CoCu (R-3m) by DFT-PBEsol → density of states N(E) averaged over approximately EF ± 0.2 eV 0.971 states/eV per atom, average band velocity magnitude at EF 3.471 10⁵ m/s, spin polarisation of the electronic states near the Fermi level -64.62 %, maximum spin magnetic moment on a single atom 1.645 Bohr magnetons
(010) SnSi2CGe2 surface (Imm2), 5.8 Å thick film by DFT-PBE → specific surface energy 0.91 J/m2
Al8P3As5 (R3m) by HSEsol → theoretical widest band gap in the vicinity of the Fermi level 1.898 eV, theoretical electronic gap between occupied and empty levels 1.898 eV
Ga2AlIn3P3As3 (P31m), neutral interstitial hydrogen (H_i), 36-atom host supercell by DFT-PBE → theoretical electronic gap between occupied and empty levels 0.000 eV
Ga7InAs7Se (P1), middle pair by PET-OMAD-S (machine-learned potential) → energy change ΔE on forming the pair from isolated defects 0.388 eV
hafnium zirconium titanium nitride HfZr2TiN4 (P4/mmm), neutral hafnium vacancy defect (VHf), 32-atom host supercell by DFT-PBE → density of states N(E) averaged over approximately EF ± 0.4 eV 0.375 states/eV per atom
strontium monotelluride, (001) film, film thickness ~13 Å by DFT-r2SCAN → lattice parameter a 4.740 Å, mean nearest-neighbour distance 3.318 Å, vertical distance between the top and bottom atoms 10.19 Å
carbon (Fd-3m) by DFT-PBE → theoretical energy band gap 4.17 eV [measured: band gap 5.5 eV (diamond, bulk)]
SrSbSe3, sheet by MS2 → conduction band minimum below the vacuum level 4.41 eV
Y2K2S3O (Pm) by DFT-PBEsol → formation enthalpy -2.11 eV/atom
(100) θ-CuAl2 surface, 12.0 Å thick film by DFT-PBEsol → specific surface energy 1.56 J/m2
magnesium metasilicate (R3c) by DFT-PBE → B0 214 GPa [measured: MgSiO3 (low-pressure clinoenstatite): bulk modulus 108.5 GPa (300 K, isothermal)]
BiSbSeTe2 (Cm), neutral antimony vacancy defect (VSb) (next to 3 Se and 3 Te), 30-atom host supercell by PBE+D3(BJ) (remark: doubtful: the moment doesn't fit the electron count, so bands are partly filled on this k-mesh) → cell spin magnetic moment 0.771 Bohr magnetons, maximum spin magnetic moment on a single atom 0.050 Bohr magnetons
Ga2TeSe (P-3m1), sheet, layer count 1 by PBE+D3(BJ) (remark: doubtful) → conduction band minimum below the vacuum level 4.17 eV
BaCaF4 (R-3m) by DFT-PBEsol → cell volume per atom 16.4 A^3/atom
Pb-Sn compound PbSn (Pmma), (100) face, 7.1 Å thick film by SevenNet-l3i5 (machine-learned potential) → specific surface energy 0.22 J/m2
(110) LiAsSe2 surface (C2/m), 21.6 Å thick film by DFT-r2SCAN (remark: doubtful: the cells may differ in a second way, such as a distortion that only some of them made, so their differences needn't come from the stated change) → conduction band minimum below the vacuum level 4.36 eV
MnP-type vanadium(II) sulfide by DFT-PBEsol → cell volume per atom 13.0 A^3/atom [measured: volume 14.11 Å³/atom (diffraction)]
In2BAs3 (P3m1), under +3% of biaxial strain in the (0001) plane (on the ordered crystal's own axes) by DFT-PBE → lattice parameter a 4.190 Å, c lattice constant 9.995 Å
SrRbCO3F, (11-20) film, roughly 8 Å in thickness, outermost O sites occupied by S by DFT (LDA) → conduction band minimum below the vacuum level 2.52 eV
MoSSe (Cm), sheet, 2 monolayers by HSE06@PBE → theoretical energy band gap 1.55 eV [measured: MoSSe (P3m1): band gap 1.96 eV (film, 1 layer, 13 K, scanning tunnelling spectroscopy)]
AlInPAs (Pmn2_1) by DFT-PBE → cell volume per atom 24.9 A^3/atom
Sn4PbSeTe4 (Fmm2), bismuth substituting for tellurium (BiTe) (site 2 of 4), substitution level 1/12 by SevenNet-0 (machine-learned potential) (remark: doubtful) → substitution energy 0.96 eV
potassium sodium iodide KNaI2 (R-3m) by DFT-PBEsol → Debye temperature from elastic constants 144.1 K
1T-zirconium(IV) telluride (P-3m1), chlorine substituting for tellurium (ClTe), substitution level 1/18 by PET-MAD-S 1.6 (machine-learned potential) (remark: doubtful: it includes the strain energy of another functional's geometry) → substitution energy -1.45 eV
Al2PSb (R3m), germanium substituting for antimony (GeSb), substitution level 1/7 by DFT-PBEsol → theoretical widest band gap in the vicinity of the Fermi level 0.241 eV, theoretical electronic gap between occupied and empty levels 0.000 eV
(100) titanium monosilicide surface (Cmmm), 7.2 Å thick film by rVV10 → work function φ 4.08 eV
(110) 3C-carborundum surface (F-43m), H-terminated 9.3 Å slab by HSE06@PBE → theoretical energy band gap 2.97 eV [measured: bulk SiC (F-43m): band gap 2.3 eV]
Nb2Co2SnPb (P-4m2) by GW (G0W0 from PBEsol) → theoretical energy band gap 0.91 eV
(10-10) w-aluminium nitride surface, 5.4 Å thick film by HSE06@PBE → conduction band minimum below the vacuum level 2.79 eV [measured: AlN (P63mc): electron affinity 1.9 eV]
willemite-II Si3N4 (I-43d), neutral N vacancy, 28-atom cell by mBJ → cell spin magnetic moment 1 Bohr magnetons, maximum spin magnetic moment on a single atom 0.103 Bohr magnetons
tungsten molybdenum rhenium sulfide WMo2Re2S10 (Cm) by PBE+D3(BJ) → cell volume per atom 17.3 A^3/atom